DFT results

According to vdW-DF-cx, RuCoSi$_{2}$ (P2$_{1}$) has a theoretical energy gap of 0.0 eV.
According to revPBE, GdYO$_{2}$ (R3m) (+2% biaxial strain in the (0001) plane) (remark: doubtful) has a DOS within ~0.2 eV of E$_{F}$ of 1.085 states/eV per atom and a spin polarization P close to the Fermi level of -24.61 %.
Experimentally, Fe2P (P-62m) has a net moment of 0.98 μB/atom (by magnetisation measurements, on a single crystal). According to GGA-PBE, diiron phosphide (Fm-3m) has a magnetic moment per atom of 0.7 μ_B/atom.
According to MS2, MnB4 (Pnnm) (spins ferromagnetic) (remark: doubtful: it includes the strain energy of another functional's geometry) has a ΔH$_{f}$ of -0.2 eV per atom.
According to r²SCAN, MgZnO2 (P3m1) (at 4 GPa) has a mean atomic volume of 11 A^3/atom.
At the SevenNet-0 (machine-learned potential) level, a two-dimensional crystal of MoReSe$_{4}$ (+1% biaxial strain in its plane) shows an elastic strain energy of 1.943 meV atom⁻¹ and a mean normal membrane stress (tension positive) of 0.938 N/m.
According to LDA, a two-dimensional crystal of indium(II) sulfide (+3.2% uniaxial strain in its plane, at right angles to a shortest lattice vector, other dimensions held) (remark: doubtful) has a hole effective mass (harmonic mean over directions) of 3.571 m_e.
At the PET-MAD-S 1.6 (machine-learned potential) level, GeTa$_{2}$C$_{2}$Sn (P3m1) shows a K$_{0}$ of 141 GPa.
At the GGA-PBE level, Sr$_{2}$HfZrO$_{6}$ (Fm-3m) shows a theoretical energy gap of 3.5 eV.
According to PET-OMat-S (machine-learned potential), a two-dimensional crystal of VSnSe$_{4}$ (+1% uniaxial strain along a shortest lattice vector) has an elastic strain energy of 0.515 meV atom⁻¹ and a uniaxial stress (tension positive) of 0.410 N/m.
At the MACE-MPA-0 (machine-learned potential) level, SiGe (Imm2) shows a mean atomic volume of 23 A^3/atom.
According to PET-OMAD-S (machine-learned potential), PbGeSSe (R3m) has a c$_{11}$ of 75.89 GPa, a c$_{12}$ of 31.68 GPa, a c$_{13}$ of 35.43 GPa, a c$_{33}$ of 57.10 GPa and a c$_{44}$ of -1.46 GPa.